Computed values

Compound; Symmetry; System; expt.; Functional; Remark; Result
Pd₃Pt₃GeSi₂; P6̄; -; -; GGA-PBEsol; -; volume per atom 14.5 Å3/atom
KSrVO₄; Pnma; biaxially strained by +3% in the (100) plane; -; GGA-PBE; doubtful; electron effective mass 5.03 m0
InTe; R3m; -; -; PET-MAD-S 1.6+D3(BJ) (machine-learned potential); without LO-TO splitting; highest-frequency Γ mode without LO–TO splitting 207 1/cm
InGaMgO₄; R3m; -; -; PET-MAD-S 1.6+D3(BJ) (machine-learned potential); -; volume per atom 11.5 Å3/atom
nevskite (BiSe); -; biaxially strained by +0.5% in the (0001) plane; -; r2SCAN+D3(BJ); -; "strain energy per atom 0.357 meV atom⁻¹; mean in-plane stress σ_∥ (positive = tensile) 0.395 GPa"
WCr₃O₁₂; Pm; -; -; rVV10; -; calculated lowest direct bandgap 1.337 eV
CoNiSi; F4̄3m; using the PtNiSi cell parameters; -; rSCAN; -; "N(E) within ~0.2 eV of E_F 1.098 states/eV per atom; Fermi velocity averaged over the Fermi surface 2.925 10⁵ m/s; spin polarization P close to the Fermi level -60.92 %; largest local spin magnetic moment μ_spin 1.909 Bohr magnetons"
ScCuS₂; P3m1; at p = 1.5 GPa; ScCuS2 (P3m1) at ambient pressure: a = 3.733, c = 6.098 Å (diffraction); GGA-PBE; -; "a 3.734 angstrom; lattice constant c 5.990 angstrom; density 3.963 g/cm³; average distance from each atom to its closest neighbor 2.346 angstrom; shortest Cu–X distance (X in the first shell) 2.265 angstrom; maximum first-shell bond length around copper 2.310 angstrom"
NaCl-type ScBi; -; [111] axis strained uniaxially by +0.5%; -; GGA-PBE; -; calculated E_gap 0.00 eV
Hf2Ti2VN5; I4/mmm; +2% biaxial strain in the (001) plane; -; GGA-PBEsol; -; "a 3.125 angstrom; lattice constant c 21.38 angstrom; density 9.125 g/cm³; average distance from each atom to its closest neighbor 2.071 angstrom; shortest Ti–X distance (X in the first shell) 1.976 angstrom; maximum first-shell bond length around titanium 2.241 angstrom"
1T-SnSe₂; P3̄m1; biaxially strained by -3% in the (0001) plane; -; PBE+D3(BJ); -; lowest q = 0 optical phonon frequency ν_opt (minus sign if imaginary) 120.7 1/cm
Co2TiRuSi8; Pmm2; on the lattice of Co2NiRuSi8; -; AM05; -; N(E) within ~0.4 eV of E_F 0.394 states/eV per atom
Zn₂TeS; P4̄m2; -; -; GGA-PBE; -; volume per atom 24.7 Å3/atom
Ba₃ZrTi₂O₉; Cmmm; -; -; r²SCAN; doubtful: it includes the strain energy of another functional's geometry; formation enthalpy -3.43 eV atom⁻¹
wurtzite InN; -; [0001] axis strained uniaxially by +1.5%; unstrained InN (P63mc): band gap = 0.69 eV; HSE06; -; calculated lowest direct bandgap 0.309 eV
W₂GeSi₃; I4₁md; [001] axis strained uniaxially by -1%; -; LDA; doubtful; N(E) within ~0.4 eV of E_F 0.144 states/eV per atom
MnNiP₂; P3̄m1; -; -; SevenNet-l3i5 (machine-learned potential); -; lowest q = 0 optical phonon frequency ν_opt (minus sign if imaginary) 126.4 1/cm
WTeMoO₉; P2/m; -; -; GGA-PBEsol; doubtful: the gap is so narrow that the bands may be inverted; hole effective mass m_h* harmonically averaged over directions 1.703 m0
Sc₂PCl₂I; -; free-standing 2D crystal, +3% equibiaxial in-plane strain; -; GGA-PBEsol; -; calculated E_gap 1.21 eV
AgGaSSe; -; free-standing 2D crystal, using the InGaSSe cell parameters; -; GGA-PBEsol; -; N(E) within ~0.2 eV of E_F 0.583 states/eV per atom
SbVBi₂I₂; P6̄m2; -; -; GGA-PBE; -; total magnetic moment per atom 0.43 μB per atom
LaMnCu2; P4/mmm; -; -; PET-OMat-S (machine-learned potential); not the ground state; "G_VRH 22.93 GPa; Young's modulus E in the Hill approximation 61.78 GPa; elastic stiffness coefficient c11 72.88 GPa; elastic stiffness coefficient c12 60.14 GPa; elastic stiffness coefficient c13 58.31 GPa; elastic stiffness coefficient c33 125.1 GPa"
Cr₅FeSe₃Te₃; P3m1; -1.5% biaxial strain in (0001), no Poisson relaxation; -; GGA-PBEsol; -; "average distance from each atom to its closest neighbor 2.582 angstrom; shortest Se–X distance (X in the first shell) 2.468 angstrom; maximum first-shell bond length around selenium 2.599 angstrom"
SiGe; R3m; +0.8% biaxial strain in the (0001) plane; Si0.5Ge0.5 (alloy, amorphous): optical gap = 1.43 eV (film, hydrogenated a-Si,Ge:H, about 50 at.% Ge, magnetron sputtered, Tauc plot); GGA-PBEsol; -; calculated E_gap 0.29 eV
Ni₂AsI; R3m; -; -; MS2; -; "N(E) within ~0.2 eV of E_F 0.940 states/eV per atom; Fermi velocity averaged over the Fermi surface 4.031 10⁵ m/s"
GaS; -; sheet, +3% biaxial strain in its plane; -; LDA; doubtful; hole effective mass m_h* harmonically averaged over directions 2.061 m0
CuAu-ordered GaInP₂; P4̄m2; biaxially strained by +0.8% in the (001) plane; unstrained GaInP2 (alloy, F-43m): highest zone-centre phonon = 372 cm⁻¹ (infrared transmission); GGA-PBEsol; without LO-TO splitting; highest-frequency Γ mode without LO–TO splitting 332 1/cm
RuRhCo₂Al₄; Pmm2; -; -; GGA-PBEsol; -; volume per atom 12.3 Å3/atom
LaCo₂In₇; I4/mmm; -; -; GGA-PBE; -; "a 4.577 angstrom; lattice constant c 21.96 angstrom"
CoZn₂WO₆; R3; -; -; r²SCAN; -; total magnetic moment per atom 0.00 μB per atom
NbTiO4; Pmn21; -; -; r²SCAN; -; volume per atom 11.1 Å3/atom
ZnSiN₂; P6̄m2; -; -; GGA-PBE; doubtful; N(E) within ~0.2 eV of E_F 0.109 states/eV per atom